Compound & Symmetry & Case & Functional & Volume [Å³/atom] & expt. \\
\hline
C1 Ga1 Li1 & F$\bar{4}$3m & - & PET-OMat-S (machine-learned potential) & 10.3 & - \\
Hf2 N3 W1 & I4/mmm & - & HSE06 hybrid DFT & 11.1 & - \\
Ge5 Sn1 & Imm2 & - & HSE06 hybrid DFT & 24.8 & - \\
Hf2V3Cu & R-3m & - & MACE-MPA-0 (machine-learned potential) & 16.0 & - \\
Al1 Hf1 O6 Sr2 & Fm$\bar{3}$m & - & HSE06 hybrid DFT & 12.3 & - \\
Al3 N4 Y1 & I$\bar{4}$2m & - & optB88-vdW & 12.4 & - \\
Ag5 In1 & P$\bar{6}$m2 & - & optPBE-vdW & 19.2 & - \\
Al1 Ir2 Si1 Sr2 & P4mm & - & mBEEF & 23.7 & - \\
V3Cu & Cmmm & - & DFT (PBEsol) & 12.5 & - \\
GaAlN2 & R-3m & +2.25% uniaxial strain along [0001] & r2SCAN meta-GGA & 9.0 & - \\
ordered Ta$_{0.5}$Nb$_{0.5}$CoSi & P$\bar{4}$m2 & - & r2SCAN+rVV10 & 14.6 & - \\
silver indium telluride & C2 & - & DFT (PBEsol) & 33.0 & AgInTe2 (I-42d): volume 33.02 Å³/atom (diffraction) \\
Ca1 Cd1 O4 V1 & Cm & - & HSE06 hybrid DFT & 13.6 & - \\
rock-salt CaO & Fm-3m & - & PET-OMAD-S (machine-learned potential) & 13.5 & volume 13.97 Å³/atom (293 K, diffraction) \\
hafnium diselenide & R$\bar{3}$m & - & DFT-LDA & 24.2 & - \\
Cd3Zn3S2Te4 & P3m1 & - & r2SCAN meta-GGA & 28.6 & - \\
Al2 In4 N1 P5 & Pm & - & MACE-MPA-0 (machine-learned potential) & 22.4 & - \\
Cu1 Pd2 Sn4 & R$\bar{3}$m & ε$_{biax}$ = +1.6% in the (10$\bar{1}$0) plane & HSE06 hybrid DFT & 21.1 & - \\
LuZrZnCd & I4/mmm & - & PET-MAD-S 1.6 (machine-learned potential) & 21.3 & - \\
SnPb3Ge4 & P3m1 & - & BEEF-vdW & 33.4 & - \\
Cl3 H1 Hg1 & P$\bar{1}$ & at p = 3 GPa & PET-MAD-S 1.6+D3(BJ) (machine-learned potential) & 20.7 & - \\
F3 Rb1 Ta1 & Pm$\bar{3}$m & ε$_{biax}$ = -0.75% in the (001) plane & PET-OMAD-S (machine-learned potential) & 15.4 & - \\
As1 Ga2 In1 Sb2 & Imm2 & - & PET-OMAD-S (machine-learned potential) & 28.4 & - \\
Ti3NbCN3 & P4/mmm & - & r2SCAN+SOC & 10.0 & - \\
Ag2 O6 Si1 Te1 & R3 & - & SevenNet-0 (machine-learned potential) & 12.8 & - \\
Ta4NbW & C2/m & -1.6% biaxial strain in the (010) plane & DFT (PBEsol) & 17.0 & - \\
Ag1 Al2 K1 S4 & I$\bar{4}$2m & - & r2SCAN meta-GGA & 23.5 & - \\
ordered Cd$_{0.25}$Mg$_{0.75}$O & P$\bar{4}$m2 & - & PET-OMat-S (machine-learned potential) & 13.3 & - \\
LaTlOSe2 & Aem2 & - & DFT (PBEsol) & 23.0 & - \\
antimony(III) oxide & P2$_{1}$/c & ε$_{biax}$ = -1.2% in the (010) plane & rVV10 & 16.7 & unstrained Sb2O3 (Fd-3m): volume 17.17 Å³/atom (diffraction) \\
In2TeSe & P-6m2 & - & PET-OMAD-S+D3(BJ) (machine-learned potential) & 29.9 & - \\
perovskite potassium zinc fluoride & Pm$\bar{3}$m & at p = 20 GPa & optB88-vdW & 11.6 & KZnF3 (Pm-3m) at ambient pressure: volume 13.29 Å³/atom (diffraction) \\